Computed values

DFT (r2SCAN) run on Cd2 Ga1 Li1 Se4 (I-4, No. 82) finished: cell length a = 5.907 Å, lattice parameter c = 11.84 Å
AFQMC run on zinc-blende MgSe (F-43m, No. 216) finished: incompressibility = 53 GPa; vs measured: MgSe (Fm-3m): bulk modulus = 62.8 GPa (powder, energy-dispersive X-ray diffraction under pressure)
DFT (r2SCAN) run on CoNiSn4 (R-3m), (11-20) surface, 8.7 Å film (remark: doubtful) finished: electronic DOS in a window of about ±0.2 eV centered on the Fermi energy = 0.700 states/eV per atom
DFT (r2SCAN) run on Mo3Al8 (C2/m), Au substituting for Mo (11-fold site), 1 in 9 finished: substitution energy = 1.2 eV
DFT (r2SCAN) run on Mo1 Ta5 (010) (Cmmm, No. 65), film thickness 20.8 Å finished: electron work function = 4.9 eV
DFT (PBEsol) run on Gd1 Sc1 Si1 (100) (I4/mmm, No. 139), film thickness 8.3 Å finished: surface energy σ = 1.4 J m-2
r2SCAN+SOC run on Al4 Co1 Ir2 La1 (R-3m, No. 166), neutral aluminum-site vacancy (VAl) (13-fold site), simulation box of 32 atoms finished: electronic DOS in a window of about ±0.4 eV centered on the Fermi energy = 0.493 states/eV per atom
EAM (force field) run on Co3 Ni6 Pd1 (010) (P2₁/m, No. 11), film thickness 5.2 Å finished: surface energy σ = 1.9 J m-2
hybrid DFT (HSE06) run on mitrofanovite Pt3Te4 (R-3m), V substituting for Pt (next to 3 Pt and 3 Te), 1 in 12 finished: electronic DOS in a window of about ±0.4 eV centered on the Fermi energy = 0.261 states/eV per atom
SCAN+rVV10 run on N3 Ta1 Zn2 (100) (Cmc2₁, No. 36), film thickness 4.9 Å finished: E_vac − E_VBM = 5.6 eV
DD-r2SCANH run on Cl2 I2 Na2 Sn1 (Cmmm, No. 65) finished: calculated bandgap = 3.3 eV
r2SCAN+rVV10 run on delafossite LaCuO₂ (R-3m, No. 166), chromium replacing copper (CrCu), 1 out of 8 finished: calculated largest energy gap near the Fermi level = 1.148 eV, calculated energy separation between the highest filled and lowest empty states = 1.148 eV
LDA+U run on HfZr2TiO8 (Imm2), (100) surface, 10.1 Å film (remark: doubtful: it includes the strain energy of another functional's geometry) finished: surface energy σ = 1.3 J m-2
vdW-DF3-opt2 run on Ca1 In2 Ni1, slab model of the (001) surface, thickness ≈ 8 Å, Al substituted for the outermost In finished: calculated bandgap = 0.0 eV
DFT (PBEsol) run on A15 Nb₃Ir, antimony replacing iridium (SbIr), doped with 12.5% antimony finished: electronic DOS in a window of about ±0.4 eV centered on the Fermi energy = 0.800 states/eV per atom
r2SCAN+D3(BJ)-ATM run on ZrPd2Si2 (Cmc21), neutral Zr vacancy, 30-atom cell, from the pure elements finished: defect formation enthalpy ΔHf = 3.5 eV
HSEsol+SOC run on BaPd2Ga (R-3m), (11-20) surface, 6.6 Å film finished: calculated bandgap = 0.0 eV
PET-OMat-S (machine-learned potential) run on Nb1 Pd2 Zr3 (P4/mmm, No. 123) finished: arithmetic mean of the Voigt and Reuss shear moduli = 30.30 GPa, VRH Young's modulus = 84.13 GPa, elastic stiffness constant C11 = 149.6 GPa, elastic stiffness constant C12 = 127.5 GPa, elastic stiffness constant C13 = 106.3 GPa, elastic stiffness constant C33 = 151.9 GPa
DFT (PBEsol) run on Ag1 Ba1 Ga3 (I4mm, No. 107) finished: electronic DOS in a window of about ±0.4 eV centered on the Fermi energy = 0.439 states/eV per atom
WC run on SrAl2Te4, (100) film, about 12 Å thick (on the ordered crystal's own axes) finished: electron affinity (EA) = 3.5 eV
DFT (LDA) run on Cr1 Rh2 (010) (Cmcm, No. 63), film thickness 6.8 Å finished: electron work function = 5.4 eV
r2SCAN+D3(BJ) run on Nb1 Se1 Sn2 Te7 Zr1 (Pm, No. 6) finished: mean atomic volume = 31 Å³ per atom
hybrid DFT (HSE06) run on O7 Si2 Yb2, slab model of the (110) surface, thickness ≈ 11 Å, S substituted for the outermost O (remark: 4f levels left out) finished: E_vac − E_VBM = 7.6 eV
HSE12 run on SrY2Te4 (Cmcm) finished: calculated bandgap = 1.3 eV
DFT (PBEsol) run on Mo1 Ta1 W6 (P4/mmm, No. 123), niobium replacing tantalum (NbTa), 1 out of 4 finished: electronic DOS in a window of about ±0.4 eV centered on the Fermi energy = 0.427 states/eV per atom
SOGGA run on Pt3 Rh1 Sb8 (0001) (R-3, No. 148), film thickness 11.1 Å finished: calculated bandgap = 0.0 eV
r2SCAN+SOC run on corundum-type V2O3 (R-3c) finished: electronic DOS in a window of about ±0.4 eV centered on the Fermi energy = 0.485 states/eV per atom, maximum spin magnetic moment on a single atom = 1.903 Bohr magnetons, largest absolute orbital contribution to an atom's magnetic moment = 0.030 Bohr magnetons; vs measured: ordered moment = 1.2 μB (for V)
DD-r2SCANH run on scheelite-type YVO₄, ruthenium replacing vanadium (Ru_V), 1 out of 4 (remark: doubtful) finished: calculated largest energy gap near the Fermi level = 2.813 eV; vs measured: undoped YVO4 (I41/amd): band gap = 3.8 eV
r2SCAN+rVV10 run on Ge2 Ni2 Yb1 (I4/mmm, No. 139), neutral boron interstitial defect (Bᵢ), 25-atom supercell, referenced to the pure elements finished: defect formation enthalpy ΔHf = 1.5 eV
hybrid DFT (HSE06) run on ordered W₁.₅Mo₁.₅Al (Pmm2, No. 25), vanadium replacing tungsten (site 1 of 2), 1 out of 12 finished: substitution energy = -0.5 eV
DFT (PBEsol) run on Ta4VN5 (P-6m2), neutral V vacancy, 40-atom cell finished: electronic DOS in a window of about ±0.4 eV centered on the Fermi energy = 0.264 states/eV per atom, spin polarization ratio near the Fermi energy = 17.04 %, net μ_spin per cell = 1.48 Bohr magnetons, maximum spin magnetic moment on a single atom = 0.398 Bohr magnetons
hybrid DFT (HSE06) run on ordered Hf₀.₂Ti₀.₈C (I4/m, No. 87) (remark: doubtful: it includes the strain energy of another functional's geometry) finished: E_f = -1.0 eV per atom